Computed values

compound	symmetry	theory	remark	calculated band gap [eV]	measured
Pd4CdAl3	Im-3m	GGA-PBEsol	-	0.00	-
CoAlO3	R-3	HSE06	-	4.49	-
potassium tungsten oxide K2WO4	No. 12	r2SCAN+rVV10	-	5.22	-
calcium zinc phosphide CaZn2P2	No. 164	HSE06+D3	-	1.49	-
Ga4Si3O8	P-1	HSE06	-	1.53	-
potassium lithium zinc oxide KLiZnO2	No. 12	DD-r2SCANH with spin-orbit coupling	-	5.15	-
cesium nickel sulfide Cs2Ni3S4	No. 69	HSE06	-	2.42	-
Cs2SnICl3	No. 36	r2SCAN+rVV10	-	2.01	-
cubic CsLiMoO4	-	HSE06	-	5.98	optical gap = 4.2 eV (single crystal, optical absorption edge)
sodium bismuth sulfide NaBiS2	No. 227	HSE06	-	2.46	NaBiS2 (alloy, Fm-3m): band gap = 1.4 eV (nanostructure, optical absorption)
CoSbTe	No. 14	HSE06	-	0.00	-
LiGa(CN2)2	C2/m	HSE06	-	3.74	-
LiBaBr3	Cmcm	HSE06	-	5.07	-
1T-ZrS2	P-3m1	G0W0 with spin-orbit coupling	-	2.16	band gap = 1.68 eV (C6, indirect)
Sc-Ni-Pt-Bi compound Sc3Ni2PtBi3	No. 119	HSE06	-	0.30	-
TbCdBiTe	P3m1	HSE06	4f levels left out	0.94	-